Simulation summary

W₂CoB₂ in No. 71, pressure: 6 GPa by DFT-PBEsol -> cell volume per atom 9.9 Å³ per atom [lab value: W2CoB2 (Immm) at ambient pressure: volume = 10.26 Å³/atom (diffraction)]
ordered Ga₀.₅Al₀.₅P₀.₅Sb₀.₅ in No. 156 by DFT-PBEsol -> heat of formation -0.17 eV/atom
Sc2TeSe in P3m1, -0.8% biaxial strain in the (0001) plane by vdW-DF2 (remark: doubtful: the average over energy may be far from the value at the Fermi level itself, and can even change the other way) -> mean density of states in a window of roughly ±0.4 eV centred on EF 0.605 states/eV per atom
Tl₂LiSbI₆ in No. 225 by DFT (LDA) -> lowest optical phonon frequency at Γ (imaginary shown as negative) -49.64 cm^-1
Ti3TaSi8 in C222 by DFT (r2SCAN) -> heat of formation -0.51 eV/atom
L12 MgAg₃, biaxially strained by +1% in the (001) plane by MACE-MPA-0 (machine-learned potential) -> E_strained − E_unstrained 0.588 meV per atom, average in-plane stress (σxx + σyy)/2 (tensile > 0) 0.500 GPa
TiCrAlC in No. 187, P3m1 ordering, 0% unlike pairs by DFT-PBEsol -> crystal density 4.749 g/cc, average nearest-neighbour interatomic distance 2.187 Å, cell length a 2.934 Å, c lattice constant 26.06 Å
Be₃PBi in No. 25 by LAK -> mean density of states in a window of roughly ±0.2 eV centred on EF 0.144 states/eV per atom
Ag₃Zn₃Sn₂ in No. 25 by PBE+D3(BJ) -> calculated Eg 0.00 eV
RuGe in No. 216 by MACE-MPA-0 (machine-learned potential) -> E − E(P213) 772.2 meV per atom
ordered RuGe₀.₂₅Si₀.₇₅ in No. 146, biaxially strained by -2% in the (0001) plane by PET-OMAD-S (machine-learned potential) -> E_strained − E_unstrained 12.97 meV per atom, average in-plane stress (σxx + σyy)/2 (tensile > 0) -8.116 GPa
Mn₆IrNiN₂ in No. 123, pressure: 5 GPa by DFT-PBE -> calculated Eg 0.00 eV
ReMoSSe₃ in No. 156 by rVV10 (remark: doubtful) -> maximum atom-resolved spin moment 0.147 μB
HfTiO4 in R-3m by WC -> calculated Eg 1.48 eV [lab value: HfTiO4 (orthorhombic, Pbcn): optical gap = 3.42 eV (film, as deposited, indirect allowed transition, XPS Hf:Ti 0.48:0.52, optical absorption)]
Ga₅AlN₃Sb₃ in No. 146 by DFT-PBEsol -> cell volume per atom 18.6 Å³ per atom
CsFeNb₂O₇ in No. 26 by PBE+U -> cell length a 11.34 Å, lattice constant b 5.205 Å, c lattice constant 5.385 Å